First-principles data

CeRu2Si2 (#139)
functional: revPBE+D3
volume per atom: 16 A^3/atom
measured: volume 17.15 Å³/atom (diffraction)

cubic perovskite potassium manganese trifluoride
functional: HSE06+D3
volume per atom: 15 A^3/atom
measured: volume 14.65 Å³/atom (293 K, diffraction)

scheelite LuLF
functional: AM05
volume per atom: 12 A^3/atom

γ′-Ni3Al (Pm-3m)
functional: optB86b-vdW
volume per atom: 11 A^3/atom

baghdadite (Ca3ZrSi2O9)
functional: r²SCAN+rVV10
volume per atom: 13 A^3/atom
measured: volume 13.05 Å³/atom (diffraction)

rock-salt ytterbium monoarsenide
functional: BLYP
volume per atom: 26 A^3/atom
measured: volume 23.12 Å³/atom (diffraction)

K3Ta2AsS11 (#9)
functional: optB88-vdW
volume per atom: 25 A^3/atom
measured: volume 24.22 Å³/atom (100 K, diffraction)

α-trizinc diphosphide (#137)
functional: SCAN
volume per atom: 18 A^3/atom
measured: volume 18.59 Å³/atom (diffraction)